Calculated properties

CInNb2 MAX phase (space group P63/mmc); GGA-PBEsol; density of states within about 0.2 eV of the Fermi level: 0.442 states/eV per atom
AlPb2 (space group I4/mmm); PET-OMat-S (machine-learned potential); volume: 27.9 Å³ per atom
BaBiNa (space group P-62m), +2.25% biaxial strain in the (0001) plane; HSE06@PBE; calculated band gap: 0.74 eV
CaF6Pd (space group R-3), -3% biaxial strain in the (0001) plane; GGA-PBEsol; lattice constant a: 5.067 Å; lattice constant c: 14.88 Å; density: 3.920 g/cm³; mean distance to the nearest neighbour: 1.955 Å; shortest distance from F to its first shell of neighbours: 1.911 Å; longest distance from F to its first shell of neighbours: 1.911 Å [experimental value: unstrained CaF6Pd (LiSbF6 type, R-3): density = 3.81 g/cm³ (X-ray); unstrained CaF6Pd (R-3): a = 5.19 Å (powder)]